r²SCAN run on Y4Cu2S (C2/m) finished: elastic constant C11 = 94.3 GPa, elastic constant C12 = 52.5 GPa, elastic constant C13 = 52.3 GPa, elastic constant C22 = 107 GPa, elastic constant C23 = 49.7 GPa, elastic constant C33 = 111 GPa
r²SCAN run on Ca5(AsO4)3F (P-1) finished: mean atomic volume = 13 Å³/atom; vs lab value: volume 13.46 Å³/atom (diffraction)
r²SCAN run on Y₅Sc₃Se₈ (R3̄m, No. 166) finished: mean net atomic charge of Y from Bader analysis = 1.69 e, mean net atomic charge of Sc from Bader analysis = 1.56 e, mean net atomic charge of Se from Bader analysis = -1.64 e
r2SCAN+U run on AgNiScF₆ (P3̄1c, No. 163) finished: compression modulus = 53 GPa